## GaCuIrMg (F4̄3m, #216)
HSE12s results
bulk elastic modulus: 143 GPa

## Ca2Pd3Sb (R-3m)
DFT (r2SCAN) results
density of electronic states g(E) within roughly 0.2 eV on either side of the Fermi level: 0.466 states/eV per atom
Drude plasma energy ħω_p averaged over directions: 4.701 eV
Drude plasma frequency for light polarized in the basal plane: 3.910 eV
Drude plasma energy ħω_p along the c axis: 5.975 eV
⟨ρλ⟩ (orientational average): 15.52 10⁻¹⁶ Ω m²
in-plane ρ0 × λ (⊥ c): 20.05 10⁻¹⁶ Ω m²

## ordered MgTe₀.₂₅Se₀.₇₅ (Pm3̄m, #221)
PET-OMat-S (machine-learned potential) results
heat of formation: -1.09 eV per atom

## L12 Pt₃Mn, (110) in-plane biaxial strain of -1.6%
DFT (r2SCAN) results
net spin moment: 1.15 μB per atom
experimental value: unstrained Pt3Mn (Pm-3m): saturation moment per atom 1.01 μB